Computed values

formula & symmetry & system & theory & remark & result & expt. \\
\hline
NpCo2 & Fd-3m & - & PBEsol+SOC & - & calculated band gap 0.00 eV & - \\
Pb5HgSe6 & C2/m & +1.5% biaxial strain in the (001) plane, other dimensions held & GFN1-xTB (tight binding) & - & energy relative to the unstrained cell 6.493 meV/atom; mean in-plane stress, positive in tension 2.660 GPa & - \\
Ir$_{2}$Co$_{8}$CuNi & #5 & - & PET-OMat-S (machine-learned potential) & - & energy of formation 0.05 eV/atom & - \\
TaNi$_{7}$ & #12 & - & EAM (force field) & without LO-TO splitting & top optical phonon 305 cm-1 & - \\
Sr2PI & R-3m & on the lattice of Sr2AsI & HSE06 & - & elastic Debye temperature 209.0 K & - \\
ordered K$_{0.5}$Li$_{1.5}$S & #166 & - & MACE-MPA-0 (machine-learned potential) & - & volume 18.9 Å³/atom & - \\
PtCo$_{3}$Al$_{4}$ & #123 & -0.75% [110] uniaxial strain & PBEsol & - & reflectance at 589 nm 48.02 %; refractive index at 589 nm 2.569; extinction coefficient at 589 nm 2.652; refractive index at 193 nm 2.163; extinction coefficient at 193 nm 2.330 & - \\
Au2Co2TeO6 & C2/m & - & PBEsol & - & density of states within about 0.4 eV of the Fermi level 0.600 states/eV per atom; spin polarisation near the Fermi level -56.41 %; largest spin moment on one atom 2.503 μB & - \\
Te$_{4}$As$_{3}$PO$_{2}$ & #8 & - & HSE06+D3(BJ) & - & calculated smallest direct gap 0.813 eV; hole mass (harmonic mean over directions) 0.430 m_e & - \\
Sc$_{2}$S$_{2}$Se & #71 & shear strain of +3% between the [001] and [100] directions & WC & - & mean electron mass 0.46 m_e & - \\
ScHfZr$_{6}$ & #187 & - & LDA & doubtful: it includes the strain energy of another functional's geometry & energy of formation 0.02 eV/atom & - \\
Nb$_{4}$Ru$_{5}$Al & #123 & - & r²SCAN & - & density of states within about 0.2 eV of the Fermi level 0.848 states/eV per atom & - \\
MnPdNi4 & F-43m & spins up-up-down-down & PBEsol & - & net moment 0.00 μB/atom & - \\
Mn$_{3}$MoO$_{6}$ & #148 & - & MACE-MPA-0 (machine-learned potential) & - & elastic constant C44 47.88 GPa; Poisson's ratio (Hill average) 0.344; longitudinal speed of sound in a polycrystal 6.394 km/s; transverse speed of sound in a polycrystal 3.119 km/s; elastic Debye temperature 448.2 K & - \\
HfZr$_{2}$PdNi$_{3}$Sb$_{4}$ & #6 & at the lattice parameters of HfZr$_{2}$PdNi$_{3}$As$_{4}$ & BEEF-vdW & - & density of states within about 0.4 eV of the Fermi level 0.412 states/eV per atom & - \\
YbNi$_{2}$Ge$_{2}$ & #139 & +1.5% [001] uniaxial strain & r2SCAN+rVV10 & - & density of states within about 0.2 eV of the Fermi level 0.606 states/eV per atom; energy relative to the unstrained cell 1.368 meV/atom; uniaxial stress, positive in tension 1.718 GPa & - \\
C$_{4}$H$_{10}$Se & #1 & - & LDA & - & mean electron mass 1.44 m_e & - \\
elemental chlorine & #14 & - & r2SCAN+D3(BJ) & doubtful & volume 26.9 Å³/atom & Cl (Cmce): volume 28.86 Å³/atom (113 K, diffraction) \\
GdSBr & P4/nmm & - & PBEsol & - & volume 22.9 Å³/atom & - \\
Li$_{2}$Ga$_{2}$SiS$_{6}$ & #9 & at the lattice parameters of Li$_{2}$In$_{2}$SiS$_{6}$ & r²SCAN & - & elastic Debye temperature 328.2 K & - \\
Ga2In3N5 & I4/mmm & - & PBEsol & - & density of states within about 0.2 eV of the Fermi level 0.097 states/eV per atom & - \\
BaCrF$_{6}$ & #225 & magnetic configuration: parallel & optPBE-vdW & - & volume 21.9 Å³/atom & BaCrF6 (R-3m): volume 13.83 Å³/atom (diffraction) \\
niobium gallium carbide MAX phase & - & -1% [0001] uniaxial strain & r2SCAN+SOC & - & volume 14.4 Å³/atom & - \\
Pt$_{5}$Au$_{3}$ & #166 & - & SevenNet-0 (machine-learned potential) & - & elastic constant C44 21.26 GPa; Poisson's ratio (Hill average) 0.431; longitudinal speed of sound in a polycrystal 3.474 km/s; transverse speed of sound in a polycrystal 1.211 km/s; elastic Debye temperature 160.8 K & - \\